monoclinic Ga8 La1 Na1 [C2/m]
functional: DFT (PBE)
remark: without LO-TO splitting
maximum zone-center phonon frequency (no LO-TO splitting): 234 1/cm

trigonal zinc silicon nitride [P3m1]
functional: MACE-MPA-0 (machine-learned potential)
remark: without LO-TO splitting
maximum zone-center phonon frequency (no LO-TO splitting): 963 1/cm

orthorhombic Ge4 Nb1 Ti1 [F222]
functional: PET-OMAD-S (machine-learned potential)
remark: without LO-TO splitting
maximum zone-center phonon frequency (no LO-TO splitting): 295 1/cm

monoclinic C3 Nb4 Ta2 [C2/m]
functional: DFT (LDA)
remark: without LO-TO splitting
maximum zone-center phonon frequency (no LO-TO splitting): 659 1/cm

trigonal Cd1 Mg2 O4 Zn1 [P3m1]
functional: MACE-MPA-0 (machine-learned potential)
remark: without LO-TO splitting
maximum zone-center phonon frequency (no LO-TO splitting): 567 1/cm

rhombohedral Bi2 Mn1 Se2 Te2 [R$\bar{3}$m]
functional: MACE-MPA-0+D3(BJ) (machine-learned potential)
remark: without LO-TO splitting
maximum zone-center phonon frequency (no LO-TO splitting): 177 1/cm

monoclinic Cu3 Ni2 [C2/m]
functional: PET-OMat-S (machine-learned potential)
remark: without LO-TO splitting
maximum zone-center phonon frequency (no LO-TO splitting): 252 1/cm

orthorhombic O4 Si1 Sn1 [C222$_1$]
functional: SevenNet-0 (machine-learned potential)
remark: without LO-TO splitting
maximum zone-center phonon frequency (no LO-TO splitting): 1011 1/cm

orthorhombic Mg3 N1 P1 [Pnma]
functional: DFT (PBE)
remark: without LO-TO splitting
maximum zone-center phonon frequency (no LO-TO splitting): 571 1/cm

Ta2NbC3 [P-3m1]
functional: PET-MAD-S 1.6 (machine-learned potential)
remark: without LO-TO splitting
maximum zone-center phonon frequency (no LO-TO splitting): 585 1/cm

monoclinic As5 Ga3 In2 [Cm]
functional: MACE-MPA-0+D3(BJ) (machine-learned potential)
remark: without LO-TO splitting
maximum zone-center phonon frequency (no LO-TO splitting): 253 1/cm
measured: In0.4Ga0.6As (alloy, F-43m): highest zone-centre phonon = 260 cm⁻¹ (far-infrared reflectivity)

monoclinic Al2 In1 N5 Sc2 [C2/m]
functional: DFT (PBEsol)
remark: without LO-TO splitting
maximum zone-center phonon frequency (no LO-TO splitting): 698 1/cm

monoclinic Al1 Cu2 In1 O4 [C2/m]
functional: DFT (PBE)
remark: without LO-TO splitting
maximum zone-center phonon frequency (no LO-TO splitting): 682 1/cm

Li4CdP2 [R-3m]
functional: DFT (PBE)
remark: without LO-TO splitting
maximum zone-center phonon frequency (no LO-TO splitting): 404 1/cm

MgZnSe2 [R3m]
functional: PBEsol+D3
remark: without LO-TO splitting
maximum zone-center phonon frequency (no LO-TO splitting): 314 1/cm

monoclinic Sb4 Se1 Te5 [C2/m]
functional: DFT (LDA)
remark: without LO-TO splitting
maximum zone-center phonon frequency (no LO-TO splitting): 173 1/cm

trigonal Hg1 Se2 Zn1 [P3m1]
functional: Stillinger-Weber (force field)
remark: without LO-TO splitting
maximum zone-center phonon frequency (no LO-TO splitting): 317 1/cm

TiMo4 [Fmmm]
functional: EAM (force field)
remark: without LO-TO splitting
maximum zone-center phonon frequency (no LO-TO splitting): 283 1/cm

Nb6AsP5 [Imm2]
functional: PET-OMAD-S (machine-learned potential)
remark: without LO-TO splitting
maximum zone-center phonon frequency (no LO-TO splitting): 391 1/cm

monoclinic Co1 Cu1 [C2/m]
functional: EAM (force field)
remark: without LO-TO splitting
maximum zone-center phonon frequency (no LO-TO splitting): 298 1/cm

hexagonal Mo1 Pb2 [P6$_4$22]
functional: EAM (force field)
remark: without LO-TO splitting
maximum zone-center phonon frequency (no LO-TO splitting): 133 1/cm

HfPtSi2 [Pmn21]
functional: DFT (PBEsol)
remark: without LO-TO splitting
maximum zone-center phonon frequency (no LO-TO splitting): 353 1/cm

monoclinic Co4 Hf1 Si4 Zr1 [C2/m]
functional: PET-OMat-S (machine-learned potential)
remark: without LO-TO splitting
maximum zone-center phonon frequency (no LO-TO splitting): 498 1/cm

FePtSi4 [R-3m]
functional: PET-OMat-S (machine-learned potential)
remark: without LO-TO splitting
maximum zone-center phonon frequency (no LO-TO splitting): 369 1/cm

monoclinic In2 Ni3 Sb2 [Cm]
functional: DFT (PBE)
remark: without LO-TO splitting
maximum zone-center phonon frequency (no LO-TO splitting): 228 1/cm

Au5CuSn6 [P-3m1]
functional: PET-OMAD-S (machine-learned potential)
remark: without LO-TO splitting
maximum zone-center phonon frequency (no LO-TO splitting): 212 1/cm

orthorhombic Al1 In2 N5 Sc2 [Imm2]
functional: PET-MAD-S 1.6 (machine-learned potential)
remark: without LO-TO splitting
maximum zone-center phonon frequency (no LO-TO splitting): 690 1/cm

monoclinic Pb6 S5 Se1 [C2/m]
functional: DFT (PBEsol)
remark: without LO-TO splitting
maximum zone-center phonon frequency (no LO-TO splitting): 220 1/cm

trigonal Ga1 In1 N1 Sb1 [P3m1]
functional: PET-OMat-S (machine-learned potential)
remark: without LO-TO splitting
maximum zone-center phonon frequency (no LO-TO splitting): 496 1/cm

monoclinic Hf1 S2 Se2 Sn1 [P2/m]
functional: PBE+D3(BJ)
remark: without LO-TO splitting
maximum zone-center phonon frequency (no LO-TO splitting): 303 1/cm

monoclinic yttrium tantalate [P2$_1$]
functional: DFT (PBEsol)
remark: without LO-TO splitting
maximum zone-center phonon frequency (no LO-TO splitting): 786 1/cm
measured: YTaO4 (M fergusonite (monoclinic)): highest zone-centre phonon = 825 cm⁻¹ (Raman-active modes only, Raman spectroscopy)

Ge2BiSbTe5 [Cm]
functional: PET-OMat-S (machine-learned potential)
remark: without LO-TO splitting
maximum zone-center phonon frequency (no LO-TO splitting): 166 1/cm